First-principles data

Crystal & Space group & Case & experimental value & Functional & Remark & Volume [Å³/atom] \\
\hline
AgNaO & P4/mmm & at 2.5 GPa & AgNaO (I-4m2) at ambient pressure: volume = 17.37 Å³/atom (diffraction) & r²SCAN & - & 14.7 \\
Ag4Cu5Sn2Sb & Cm & -1.5% biaxial strain in the (001) plane & - & PET-MAD-S 1.6 (machine-learned potential) & doubtful: it relaxed to a cell whose proportions differ from the given one's by over 8% & 16.3 \\
AlTiGeN & P-6m2 & under 1.5 GPa pressure & - & LDA & - & 15.0 \\
BaSnGe3O9 & P-6c2 & - & volume = 15.04 Å³/atom (diffraction) & GGA-PBEsol & - & 15.3 \\